Simulation summary

1. TaSi$_{4}$CGe$_{4}$ in R3m: DFT (PBE) D$_{calc}$ 4.997 g/cm³, average distance from each atom to its closest neighbor 2.283 angstrom, cell parameter a 3.834 angstrom, c-axis length 46.66 angstrom, average distance from the Ta site to its first coordination shell 1.993 angstrom
2. ZnSiN$_{2}$ in R$\bar{3}$m, +5.4% shear strain between [0001] and [11-20]: DFT (PBEsol) electron effective mass m* 0.37 m_0
3. RuIr$_{3}$Si$_{8}$ (ruthenium iridium silicide) in C2/m: DFT (PBE) enthalpy of formation -0.43 eV/atom
4. ordered Mg$_{0.5}$Hg$_{0.5}$S in P$\bar{4}$m2: PET-MAD-S 1.6+D3(BJ) (machine-learned potential) K$_{0}$ 59 GPa
5. ordered Hg$_{0.5}$Mg$_{0.5}$Se in P6$_{3}$mc: DFT (r2SCAN) D$_{calc}$ 5.694 g/cm³, average distance from each atom to its closest neighbor 2.606 angstrom, cell parameter a 4.297 angstrom, c-axis length 13.96 angstrom, min. NN distance for Hg 2.667 angstrom
6. GeSi$_{2}$ in P3m1, +1% uniaxial strain along [0001]: DFT (PBEsol) reciprocal of the direction-averaged inverse hole effective mass 0.167 m_0, strain energy E$_{s}$ 1.055 meV per atom, uniaxial stress (tension positive) 1.665 GPa
7. HfNbO4 in No. 119: MACE-MPA-0 (machine-learned potential) Voigt–Reuss–Hill shear modulus 41.24 GPa, Hill-averaged Young's modulus 112.6 GPa, single-crystal elastic constant C11 250.1 GPa, single-crystal elastic constant C12 134.3 GPa, single-crystal elastic constant C13 94.76 GPa, single-crystal elastic constant C33 155.6 GPa
8. TaMo2ReS8 in P2/m, No. 10, pressurized to 4.5 GPa: rev-vdW-DF2 volume per atom 16.6 Å³/atom
9. LaNi$_{2}$P$_{2}$ (lanthanum nickel phosphide) in I4/mmm, -2% uniaxial strain along [110]: SCAN (remark: doubtful: it relaxed to a cell whose proportions differ from the given one's by over 8%) volume per atom 15.8 Å³/atom; vs experiment: unstrained LaNi2P2 (I4/mmm): volume = 15.47 Å³/atom (diffraction)
10. ordered AlP$_{0.5}$Sb$_{0.5}$ in R3m, +1% biaxial strain in the (0001) plane: PET-OMat-S (machine-learned potential) (remark: without LO-TO splitting) top zone-centre optical mode 403 cm⁻¹
11. In$_{4}$PAsSb$_{2}$ in Cm, +3% biaxial strain in the (001) plane: DFT (PBE) theoretical band gap E$_{g}$ 0.00 eV
12. rutile RuO$_{2}$, -1.2% biaxial strain in the (001) plane: MACE-MPA-0 (machine-learned potential) strain energy E$_{s}$ 2.309 meV per atom, average in-plane stress (tensile positive) -2.812 GPa
13. Sc$_{2}$O$_{3}$ (scandium oxide) in R$\bar{3}$c, on the lattice of In2O3: DFT (PBEsol) lowest zone-center optical phonon frequency (negative if imaginary) 151.9 cm⁻¹, ε$_{∞}$ (isotropic average) 4.865; vs experiment: unstrained Sc2O3 (Ia-3): electronic permittivity = 4 (from n squared)
14. YAl$_{2}$N$_{3}$ (yttrium aluminum nitride) in Immm: DFT (PBE) volume per atom 10.8 Å³/atom
15. orthorhombic PtSi in Pnma, +3.6% shear strain between [100] and [001]: DFT (PBE) near-Fermi-level density of states (DOS, window half-width ≈ 0.2 eV) 0.225 states/eV per atom
16. cubic perovskite CaTiO$_{3}$: WC electron effective mass m* 0.54 m_0
17. Ba$_{2}$ZrSnO$_{6}$ (barium zirconium tin oxide) in P4/mmm: HSE06@PBE theoretical minimum vertical band gap 4.357 eV; vs experiment: BaZr0.5Sn0.5O3 (alloy, Pm-3m): band gap = 4.2 eV (UV-vis diffuse reflectance at room temperature)
18. MgCd$_{2}$ZnO$_{4}$ (magnesium cadmium zinc oxide) in P3m1: hybrid DFT (HSE06) theoretical band gap E$_{g}$ 1.80 eV
19. ordered GaP$_{0.25}$As$_{0.75}$ in Amm2, +1.5% biaxial strain in the (001) plane: DFT (PBEsol) (remark: without LO-TO splitting) top zone-centre optical mode 332 cm⁻¹
20. intermetallic LiPb in Fdd2: PBE+D3(BJ) volume per atom 23.0 Å³/atom; vs experiment: LiPb (R-3m): volume = 22.21 Å³/atom (diffraction)
21. Sn2Si3Ge5 in C2: DFT (PBEsol) reciprocal of the direction-averaged inverse hole effective mass 0.102 m_0
22. PbCdTe2 in R3m: DFT (r2SCAN) reciprocal of the direction-averaged inverse hole effective mass 0.595 m_0
23. HfWTi$_{2}$O$_{8}$ (hafnium tungsten titanium oxide) in Cmm2: DFT (PBE) magnetic moment 0.14 μB per atom
24. BiAgO2 in P63/mmc: HSE03 theoretical minimum vertical band gap 2.501 eV